DFT results

Compound, Space group, Case, Functional, Remark, Volume [Å³/atom], experimental value
8H-carborundum, -, +0.75% (0001) biaxial strain, CHGNet 0.3.0 (machine-learned potential), -, 11, "unstrained SiC (8-layer polytype, P63mc): volume = 10.34 Å³/atom (diffraction)"
TaNbO5, C2/m, uniaxial strain ∥ [010]: +1%, PET-OMat-S (machine-learned potential), -, 14, -
strontium zirconium oxide, P4mm, -, SevenNet-l3i5 (machine-learned potential), -, 15, SrZrO3 (Pnma): volume = 13.79 Å³/atom (diffraction)
LiPbN, P42/mmc, -, r2SCAN meta-GGA, -, 17, -
Ga4Al2P5As, Pmm2, -0.5% uniaxial strain along [010], PET-OMAD-S (machine-learned potential), -, 21, -
HfZrNbN3, P3m1, +1.5% (0001) biaxial strain, PET-OMat-S (machine-learned potential), -, 12, -
Ga2Al2SbAs3, Fmm2, -, GFN1-xTB (tight binding), -, 24, -
MoIr, R-3m, +3% (0001) biaxial strain, r2SCAN meta-GGA, -, 15, unstrained MoIr (Pmma): volume = 14.64 Å³/atom (diffraction)
Au6CdZrSe6, R3, -0.75% (0001) biaxial strain, DFT (PBEsol), -, 24, -
ordered SnS1.25Se0.75, Pm, "Pm ordered phase, 50% dissimilar pairs", r2SCAN+D3(BJ), -, 24, -
LaHg5, P6/mmm, -, DFT (PBEsol), -, 25, -
LISe, P-4m2, -, WC, -, 26, -
antimony(III) sulfide, C2/m, -, PBE+D3(BJ), -, 24, Sb2S3 (Pnma): volume = 24.25 Å³/atom (diffraction)
SnGeSeTe, Pmn21, -3% (010) biaxial strain, rev-vdW-DF2, -, 27, -
α-MnTe, P63/mmc, +2.4% biaxial strain in the (0001) plane, SevenNet-0 (machine-learned potential), doubtful: it relaxed to a cell whose proportions differ from the given one's by over 8%, 24, unstrained MnTe (P63/mmc): volume = 26.62 Å³/atom (diffraction)
wurtzite boron monophosphide, -, -, DFT-LDA, -, 11, BP (F-43m): volume = 11.77 Å³/atom (diffraction)